First-principles data

DFT-r2SCAN predicts that wurtzite ZnS in P6<sub>3</sub>mc, no. 186 has a relative energy vs. the sphalerite-type polymorph of 2.38 meV per atom.
DFT-PBEsol predicts that GaAl2BN4 in I-42m (+1.6% biaxial strain in the (100) plane) has an electron band mass of 0.39 m_0.
DFT-PBEsol gives rhombohedral GeSe a single-crystal elastic constant C33 of 57.29 GPa, a single-crystal elastic constant C44 of 44.69 GPa, a Hill-averaged Poisson ratio of 0.213, a longitudinal sound velocity v<sub>l</sub> (polycrystalline) of 4.079 km s⁻¹, a v<sub>t</sub> (polycrystal) of 2.464 km s⁻¹ and an elastic-constant Debye temperature T<sub>D</sub> of 290.0 K.
DFT-PBE gives trigonal Al<sub>2</sub>SrSi<sub>2</sub> in P-3m1, no. 164 a DOS within ~0.2 eV of E<sub>F</sub> of 0.131 states/eV per atom.
PBE+D3 gives rock-salt CsF in Fm-3m, no. 225 a calculated E<sub>gap</sub> of 5.24 eV. Experiment gives it a band gap of 10.0 eV.
DFT-PBEsol predicts that B2 MgY has a calculated density of 3.542 g/cm3, an average nearest-neighbor distance ⟨d<sub>NN</sub>⟩ of 3.255 Å, an a of 3.758 Å and a mean bond length between the Mg site and its 8 nearest neighbours of 3.255 Å. As measured, it has a = 3.797 Å (diffraction).
DFT-PBEsol gives TaTi2C3 in P-3m1 a phonon-limited basal-plane resistivity at 300 K of 16.12 micro-ohm cm, a phonon contribution to the c-axis resistivity at 300 K of 14.23 micro-ohm cm, an electron-phonon interaction constant lambda of 0.409 and an electron mean free path λ (300 K) of 8.396 nm.
DFT-PBEsol gives NiSi2 in Fm-3m (at 20 GPa) an electron mean free path λ (300 K) of 15.22 nm.
DFT (LDA) gives cubic ZnAu in Pm-3m, no. 221 (on the lattice of CuZn) a DOS within ~0.2 eV of E<sub>F</sub> of 0.196 states/eV per atom and a Fermi-surface average of v<sub>F</sub> of 16.06 10⁵ m/s.
DFT-r2SCAN predicts that fcc Cu (+2.25% biaxial strain in the (001) plane) has a DOS within ~0.2 eV of E<sub>F</sub> of 0.286 states/eV per atom, a Fermi-surface average of v<sub>F</sub> of 11.38 10⁵ m/s, a Drude ħω_p (rms average over x, y and z) of 9.205 eV, a Drude ħω_p (ab-plane component) of 9.217 eV, a c-axis Drude plasma frequency of 9.181 eV and a (ρλ)_avg over directions of 6.639 10⁻¹⁶ Ω m². When unstrained Cu (Fm-3m) is measured, the plasma energy is 8.8 eV (Drude fit to optical data) and the plasma energy is 9.3 eV (bulk, Drude parameter).
DFT-PBEsol gives CuRu3 in P-6m2 a bulk modulus B<sub>0</sub> of 278 GPa.
DFT-r2SCAN gives Al in Fm-3m (at 5 GPa) a cell volume per atom of 15.2 Å³/atom. In the lab, Al (Fm-3m) at ambient pressure shows a volume of 16.60 Å³/atom (diffraction).
HSE03 predicts that inverse perovskite Ca3NTl has a calculated E<sub>gap</sub> of 0.00 eV.
PET-MAD-S 1.6 (machine-learned potential) predicts that tetragonal ordered Mg<sub>0.5</sub>Hg<sub>0.5</sub>S in P-4m2, no. 115 has a lowest zone-centre optic mode frequency (negative when imaginary) of 54.58 cm^-1.
MEAM (force field) predicts that rock-salt NbC in Fm-3m (-0.75% uniaxial strain along [001]) has a strain energy of 0.872 meV per atom and a σ<sub>uniaxial</sub> (tensile > 0) of -3.169 GPa.
DFT-r2SCAN predicts that magnesite (MgCO3) in R-3c (remark: doubtful: it includes the strain energy of another functional's geometry) has an E<sub>f</sub> of -2.22 eV per atom. Measurements on it find a formation enthalpy of -1095.8 kJ/mol (magnesite, 298.15 K).
DFT-PBEsol gives tetragonal AlTi in P4/nmm, no. 129 (4 + 4 superlattice) a cell volume per atom of 16.3 Å³/atom.
DFT-PBE predicts that ScAlN2 in P-4m2 (-2.4% biaxial strain in the (001) plane) has a strain energy of 9.292 meV per atom and an average of the two in-plane principal stresses (tension taken as positive) of -4.982 GPa.
LDA+SOC predicts that antiperovskite InLa<sub>3</sub>N in Pm-3m, no. 221 has a calculated E<sub>gap</sub> of 0.00 eV.
PET-OMat-S+D3(BJ) (machine-learned potential) predicts that CdCl2 in R-3m has a cell volume per atom of 25.2 Å³/atom. In the lab, it shows a volume of 24.94 Å³/atom (diffraction).
HSE06@PBE predicts that trigonal MgGeN<sub>2</sub> in P3m1, no. 156 has a calculated E<sub>gap</sub> of 1.46 eV. When MgGeN2 (Pna21) is measured, the band gap is 4.28 eV (film, optical transmittance).
DFT (LDA) gives ZrSb in Fm-3m (remark: without LO-TO splitting) a highest optical phonon frequency at Γ of 212 cm^-1.
PBEsol on HSE06 bands with spin–orbit coupling gives MgZn2O3 in I-4m2 (+1.5% uniaxial strain along [001]) an electron mobility averaged over all directions at 300 K of 212.8 cm2/V·s, an electron mobility parallel to the applied stress at 300 K of 213.4 cm2/V·s and a mean electron mobility transverse to the applied stress at 300 K of 212.5 cm2/V·s.
PET-OMat-S (machine-learned potential) predicts that Ti in P6/mmm (-1.5% biaxial strain in the (0001) plane) has a cell volume per atom of 16.7 Å³/atom. As measured, unstrained Ti (P63/mmc) has a volume of 17.66 Å³/atom (diffraction).
PET-OMat-S (machine-learned potential) predicts that tetragonal TaZrC<sub>2</sub> in P4/mmm, no. 123 has a G<sub>Hill</sub> of 186.8 GPa, a Young's modulus E in the Hill approximation of 454.1 GPa, a single-crystal elastic constant C11 of 498.0 GPa, a single-crystal elastic constant C12 of 180.0 GPa, a single-crystal elastic constant C13 of 114.7 GPa and a single-crystal elastic constant C33 of 581.6 GPa.
DFT-PBEsol predicts that tetragonal Al<sub>2</sub>InAs<sub>2</sub>Sb in I-4m2, no. 119 (remark: doubtful) has a static dielectric constant of 14.8.
DFT-PBEsol predicts that β-tin Si in I4<sub>1</sub>/amd, no. 141 has a cell volume per atom of 15.0 Å³/atom. Measurements on Si (Fd-3m) find a volume of 20.02 Å³/atom (298 K, diffraction).
PET-OMat-S (machine-learned potential) gives tetragonal AlBP<sub>2</sub> in P-4m2, no. 115 (remark: without LO-TO splitting) a highest optical phonon frequency at Γ of 670 cm^-1.
GW (G₀W₀@PBE) predicts that half-Heusler PtTiGe in F-43m, no. 216 has a calculated E<sub>gap</sub> of 1.28 eV.
LAK predicts that D022 Al<sub>3</sub>Ti has a DOS within ~0.2 eV of E<sub>F</sub> of 0.386 states/eV per atom and a Fermi-surface average of v<sub>F</sub> of 5.232 10⁵ m/s.
DFT-PBE predicts that α-Zr in P63/mmc (+1.2% uniaxial strain along [11-20]) has a DOS within ~0.2 eV of E<sub>F</sub> of 1.008 states/eV per atom.
PET-OMAD-S (machine-learned potential) gives rutile-type MgH<sub>2</sub> (remark: without LO-TO splitting) a highest optical phonon frequency at Γ of 1493 cm^-1.